At the PET-OMat-S+D3(BJ) (machine-learned potential) level, CdI2-type hafnium disulfide (at 2 GPa) shows a lattice thermal conductivity (κxx + κyy + κzz)/3 at room temperature of 12.83 W/m-K, a lattice thermal conductivity perpendicular to the c axis at room temperature of 16.68 W/m-K, a κL,c(300 K) of 5.137 W/m-K and an average κL at room temperature (isotopically pure) of 12.96 W/m-K. According to PET-OMat-S (machine-learned potential), wurtzite magnesium telluride (+4.5% shear deformation between [11-20] and [0001]) has a lattice thermal conductivity (κxx + κyy + κzz)/3 at room temperature of 11.11 W/m-K, a lattice thermal conductivity perpendicular to the c axis at room temperature of 10.71 W/m-K, a κL,c(300 K) of 11.92 W/m-K and an average κL at room temperature (isotopically pure) of 11.55 W/m-K. According to PET-MAD-S 1.6+D3(BJ) (machine-learned potential), AlGaInN3 [P3m1] (at 2.5 GPa) has a lattice thermal conductivity (κxx + κyy + κzz)/3 at room temperature of 73.97 W/m-K, a lattice thermal conductivity perpendicular to the c axis at room temperature of 86.83 W/m-K, a κL,c(300 K) of 48.24 W/m-K and an average κL at room temperature (isotopically pure) of 76.24 W/m-K. Experiment gives SrO (cubic, Fm-3m) a thermal conductivity of 5 W/(m K) (293 K). Experiment gives SrO (rocksalt, Fm-3m) a thermal conductivity of 0.12 W/(cm K) (298 K). According to r2SCAN, SrO [P63/mmc] (remark: doubtful) has a lattice thermal conductivity (κxx + κyy + κzz)/3 at room temperature of 22.82 W/m-K, a κL,c(300 K) of 32.53 W/m-K and an average κL at room temperature (isotopically pure) of 22.94 W/m-K. At the PET-MAD-S 1.6+D3(BJ) (machine-learned potential) level, chloromagnesite (magnesium chloride) shows a lattice thermal conductivity (κxx + κyy + κzz)/3 at room temperature of 7.524 W/m-K, a lattice thermal conductivity perpendicular to the c axis at room temperature of 10.61 W/m-K, a κL,c(300 K) of 1.359 W/m-K and an average κL at room temperature (isotopically pure) of 7.712 W/m-K. According to PET-OMAD-S (machine-learned potential), ordered Ge0.5Si0.5C [R3m] (-0.5% uniaxial deformation along [0001]) has a lattice thermal conductivity (κxx + κyy + κzz)/3 at room temperature of 182.3 W/m-K, a lattice thermal conductivity perpendicular to the c axis at room temperature of 210.2 W/m-K, a κL,c(300 K) of 126.6 W/m-K and an average κL at room temperature (isotopically pure) of 246.9 W/m-K. According to PET-OMat-S (machine-learned potential), MgHgS2 [P-4m2] (at 2 GPa) has a lattice thermal conductivity (κxx + κyy + κzz)/3 at room temperature of 2.531 W/m-K, a lattice thermal conductivity perpendicular to the c axis at room temperature of 3.114 W/m-K, a κL,c(300 K) of 1.367 W/m-K and an average κL at room temperature (isotopically pure) of 2.562 W/m-K. According to PET-OMAD-S+D3(BJ) (machine-learned potential), ordered AlP0.75As0.25 [R3m] (at 2 GPa) has a lattice thermal conductivity (κxx + κyy + κzz)/3 at room temperature of 37.71 W/m-K, a lattice thermal conductivity perpendicular to the c axis at room temperature of 45.05 W/m-K and an average κL at room temperature (isotopically pure) of 37.71 W/m-K. According to r2SCAN, AlInSb2 [P-4m2] has a lattice thermal conductivity (κxx + κyy + κzz)/3 at room temperature of 17.71 W/m-K, a lattice thermal conductivity perpendicular to the c axis at room temperature of 19.01 W/m-K, a κL,c(300 K) of 15.11 W/m-K and an average κL at room temperature (isotopically pure) of 17.86 W/m-K. At the PET-OMat-S+D3(BJ) (machine-learned potential) level, scandium oxysulfide (Sc2O2S) [P-3m1] (-1.5% uniaxial deformation along [0001]) shows a lattice thermal conductivity (κxx + κyy + κzz)/3 at room temperature of 16.49 W/m-K, a lattice thermal conductivity perpendicular to the c axis at room temperature of 18.17 W/m-K, a κL,c(300 K) of 13.14 W/m-K and an average κL at room temperature (isotopically pure) of 16.64 W/m-K. At the PET-OMAD-S+D3(BJ) (machine-learned potential) level, HfMgN2 [R-3m] shows a lattice thermal conductivity (κxx + κyy + κzz)/3 at room temperature of 20.57 W/m-K, a lattice thermal conductivity perpendicular to the c axis at room temperature of 23.90 W/m-K, a κL,c(300 K) of 13.92 W/m-K and an average κL at room temperature (isotopically pure) of 21.02 W/m-K. Experimentally, unstrained LuPO4 (I41/amd) has a thermal conductivity of 11.97 W/(m K) (polycrystal, 98% dense, 293 K, from thermal diffusivity and specific heat). At the PET-OMat-S (machine-learned potential) level, xenotime-type lutetium phosphate (+1.5% uniaxial deformation along [001]) shows a lattice thermal conductivity (κxx + κyy + κzz)/3 at room temperature of 9.959 W/m-K, a lattice thermal conductivity perpendicular to the c axis at room temperature of 8.897 W/m-K, a κL,c(300 K) of 12.08 W/m-K and an average κL at room temperature (isotopically pure) of 9.975 W/m-K. At the r2SCAN level, SnNaAs [P3m1] shows a lattice thermal conductivity (κxx + κyy + κzz)/3 at room temperature of 2.547 W/m-K, a lattice thermal conductivity perpendicular to the c axis at room temperature of 3.248 W/m-K, a κL,c(300 K) of 1.144 W/m-K and an average κL at room temperature (isotopically pure) of 2.580 W/m-K. At the PET-OMat-S (machine-learned potential) level, MgSe2 [Pnnm] shows a lattice thermal conductivity (κxx + κyy + κzz)/3 at room temperature of 5.651 W/m-K and an average κL at room temperature (isotopically pure) of 5.914 W/m-K. At the PET-OMAD-S (machine-learned potential) level, cadmium cyanamide (CdCN2) [R-3m] shows a lattice thermal conductivity (κxx + κyy + κzz)/3 at room temperature of 5.017 W/m-K, a lattice thermal conductivity perpendicular to the c axis at room temperature of 4.735 W/m-K, a κL,c(300 K) of 5.582 W/m-K and an average κL at room temperature (isotopically pure) of 5.053 W/m-K. At the PBEsol level, BiSr3Br3 [Pm-3m] (remark: doubtful: two programs disagree under PBEsol) shows a lattice thermal conductivity (κxx + κyy + κzz)/3 at room temperature of 1.423 W/m-K and an average κL at room temperature (isotopically pure) of 1.427 W/m-K. In experiments on ZnSnAs2 (chalcopyrite, I-42d), the thermal conductivity is 15 W/(m K) (300 K). According to PET-OMat-S (machine-learned potential), ZnSnAs2 [R3m] has a lattice thermal conductivity (κxx + κyy + κzz)/3 at room temperature of 9.451 W/m-K, a lattice thermal conductivity perpendicular to the c axis at room temperature of 11.27 W/m-K, a κL,c(300 K) of 5.808 W/m-K and an average κL at room temperature (isotopically pure) of 9.681 W/m-K. At the PET-OMAD-S (machine-learned potential) level, Y2CN2O2 [P-3m1] shows a lattice thermal conductivity (κxx + κyy + κzz)/3 at room temperature of 8.401 W/m-K, a lattice thermal conductivity perpendicular to the c axis at room temperature of 9.729 W/m-K, a κL,c(300 K) of 5.746 W/m-K and an average κL at room temperature (isotopically pure) of 8.405 W/m-K. According to PET-OMat-S (machine-learned potential), AlBN2 [P3m1] (at 2.5 GPa) has a lattice thermal conductivity (κxx + κyy + κzz)/3 at room temperature of 24.73 W/m-K, a lattice thermal conductivity perpendicular to the c axis at room temperature of 19.19 W/m-K, a κL,c(300 K) of 35.81 W/m-K and an average κL at room temperature (isotopically pure) of 24.94 W/m-K. According to PET-OMAD-S (machine-learned potential), ordered CdSe0.375Te0.625 [P3m1] has a lattice thermal conductivity (κxx + κyy + κzz)/3 at room temperature of 3.292 W/m-K, a lattice thermal conductivity perpendicular to the c axis at room temperature of 3.382 W/m-K, a κL,c(300 K) of 3.113 W/m-K and an average κL at room temperature (isotopically pure) of 3.330 W/m-K. At the PET-OMAD-S (machine-learned potential) level, ZnLaPO [P4/nmm] shows a lattice thermal conductivity (κxx + κyy + κzz)/3 at room temperature of 1.491 W/m-K, a lattice thermal conductivity perpendicular to the c axis at room temperature of 2.008 W/m-K, a κL,c(300 K) of 0.458 W/m-K and an average κL at room temperature (isotopically pure) of 1.496 W/m-K. When HgSe (F-43m) is measured, the thermal conductivity is 0.01 W/(cm K) (300 K, lattice part). According to PBEsol, tiemannite (mercury selenide) has a lattice thermal conductivity (κxx + κyy + κzz)/3 at room temperature of 1.492 W/m-K and an average κL at room temperature (isotopically pure) of 1.496 W/m-K. According to PET-OMat-S+D3(BJ) (machine-learned potential), Al6As5Sb [P3m1] ((0001) in-plane biaxial strain of +3%) has a lattice thermal conductivity (κxx + κyy + κzz)/3 at room temperature of 29.95 W/m-K, a lattice thermal conductivity perpendicular to the c axis at room temperature of 36.37 W/m-K, a κL,c(300 K) of 17.10 W/m-K and an average κL at room temperature (isotopically pure) of 30.10 W/m-K. At the PBEsol level, Ag2HgSnS4 [I-42m] (remark: doubtful: two programs disagree under PBEsol) shows a lattice thermal conductivity (κxx + κyy + κzz)/3 at room temperature of 0.812 W/m-K, a lattice thermal conductivity perpendicular to the c axis at room temperature of 0.850 W/m-K, a κL,c(300 K) of 0.738 W/m-K and an average κL at room temperature (isotopically pure) of 0.815 W/m-K. At the r2SCAN level, delafossite CuInO2 [R-3m] shows a lattice thermal conductivity (κxx + κyy + κzz)/3 at room temperature of 30.62 W/m-K, a lattice thermal conductivity perpendicular to the c axis at room temperature of 26.63 W/m-K, a κL,c(300 K) of 38.61 W/m-K and an average κL at room temperature (isotopically pure) of 31.38 W/m-K. According to r2SCAN, ZnAl2Te4 [Fd-3m] has a lattice thermal conductivity (κxx + κyy + κzz)/3 at room temperature of 4.808 W/m-K and an average κL at room temperature (isotopically pure) of 4.883 W/m-K. At the PBEsol level, GaAgMgSe3 [Cm] (remark: doubtful) shows a lattice thermal conductivity (κxx + κyy + κzz)/3 at room temperature of 1.882 W/m-K and an average κL at room temperature (isotopically pure) of 1.898 W/m-K. At the PBEsol level, InGaP2 [P-4m2] (2 + 2 superlattice) shows a lattice thermal conductivity (κxx + κyy + κzz)/3 at room temperature of 33.12 W/m-K, a lattice thermal conductivity perpendicular to the c axis at room temperature of 36.54 W/m-K, a κL,c(300 K) of 26.28 W/m-K and an average κL at room temperature (isotopically pure) of 34.02 W/m-K. According to PBEsol, ordered Cd0.5Hg0.5Te [P-4m2] (superlattice, 1/1 stacking) (remark: doubtful: two programs disagree under PBEsol) has a lattice thermal conductivity (κxx + κyy + κzz)/3 at room temperature of 1.845 W/m-K, a lattice thermal conductivity perpendicular to the c axis at room temperature of 1.900 W/m-K and an average κL at room temperature (isotopically pure) of 1.854 W/m-K. In experiments on unstrained BN (P63/mmc), the thermal conductivity is 3.3 W/(m K) (along c, 295 K, thermoreflectance). In experiments on unstrained BN (cubic, F-43m), the thermal conductivity is 6 W/(cm K) (polycrystal). In experiments on unstrained BN (hexagonal, P63/mmc), the thermal conductivity is 390 W/(m K) (in the basal plane, 298 K, bulk). According to rev-vdW-DF2, rhombohedral boron nitride (+3% uniaxial deformation along [11-20]) (remark: doubtful: two programs disagree under rev-vdW-DF2) has a lattice thermal conductivity (κxx + κyy + κzz)/3 at room temperature of 343.6 W/m-K, a lattice thermal conductivity perpendicular to the c axis at room temperature of 510.0 W/m-K, a κL,c(300 K) of 10.79 W/m-K and an average κL at room temperature (isotopically pure) of 396.6 W/m-K. At the PET-OMAD-S (machine-learned potential) level, Cu2BaO2 [I41/amd] shows a lattice thermal conductivity (κxx + κyy + κzz)/3 at room temperature of 1.310 W/m-K, a lattice thermal conductivity perpendicular to the c axis at room temperature of 1.427 W/m-K, a κL,c(300 K) of 1.077 W/m-K and an average κL at room temperature (isotopically pure) of 1.313 W/m-K. According to PET-OMat-S (machine-learned potential), Be2SSe [P-4m2] (at 8 GPa) has a lattice thermal conductivity (κxx + κyy + κzz)/3 at room temperature of 123.2 W/m-K, a lattice thermal conductivity perpendicular to the c axis at room temperature of 138.6 W/m-K, a κL,c(300 K) of 92.33 W/m-K and an average κL at room temperature (isotopically pure) of 175.2 W/m-K.